First-principles data

TmEu2Sn5 (Cmcm); PBE+U; a-axis lattice constant: 10.38 angstrom; unit-cell edge length b: 8.340 angstrom; unit-cell parameter c: 10.48 angstrom
trigonal TaWSe2Te2 (No. 156), under an applied pressure of 2 GPa; rev-vdW-DF2; a-axis lattice constant: 3.461 angstrom; unit-cell parameter c: 13.12 angstrom; theoretical density: 9.490 g/cm³; mean nearest-neighbour distance: 2.634 angstrom; minimum first-shell distance around Se: 2.563 angstrom; maximum first-shell Se–neighbour separation r_max: 2.584 angstrom
ZrMoN2 (P-3m1); PBE; a-axis lattice constant: 2.967 angstrom; unit-cell parameter c: 5.831 angstrom; theoretical density: 8.040 g/cm³; mean nearest-neighbour distance: 2.226 angstrom
tetragonal GeS2 (No. 137), -4.5% (001) biaxial strain; PBE+D3(BJ); a-axis lattice constant: 3.326 angstrom; unit-cell parameter c: 11.22 angstrom; theoretical density: 3.657 g/cm³; mean nearest-neighbour distance: 2.215 angstrom; minimum first-shell distance around S: 2.215 angstrom; maximum first-shell S–neighbour separation r_max: 2.215 angstrom; vs measured: unstrained GeS2 (P42/nmc): a = 3.469, c = 10.975 Å (powder, Rietveld refinement); unstrained GeS2 (orthorhombic, Fdd2): density 3.01 g/cm³